Simulation summary

Compound	Symmetry	System	Functional	Remark	Result	measured
InAlS3	No. 155	point defect Zn_Al, site fraction 1/6	DFT-PBEsol	-	substitutional energy 2.39 eV	-
BN	No. 187	two-dimensional crystal, number of layers: 4	DFT (LDA)	-	theoretical minimum vertical band gap 4.301 eV	BN (hexagonal (h-BN), P63/mmc): smallest direct gap = 6.45 eV (film, doped, 300 K, photocurrent excitation spectroscopy)
In6Al2SbAs7	No. 38	-	DFT-PBE	-	average distance between As and its 4 nearest neighbours 2.643 Å	-
Sn2GeSeTe2	No. 156	(11-20) surface plane, d_slab = 4.3 Å	HSE06@PBE	-	ionization potential 5.03 eV	-
Ba2ZrTiO6	No. 99	point defect Sr_Ba, site fraction 1/6	DFT (LDA)	-	unit-cell edge length a 5.666 Å; c-axis lattice parameter 4.116 Å; mean dopant-site bond length (CN = 12) 2.844 Å; relative variation of the volume per atom -0.787 %	-
half-Heusler ScNiSb	No. 216	point defect Sc_i^{0}, pure-element reservoirs, 24-atom supercell	DFT (LDA)	doubtful: it includes the strain energy of another functional's geometry	E_form 1.68 eV	-
InGa2AlP4	Cm	-	DFT-PBE	-	min. internuclear distance 2.360 Å	-
FeNi4	No. 12	(100) surface plane, d_slab = 10.8 Å	DFT-PBE	-	magnetization M 1.06 μB/atom	-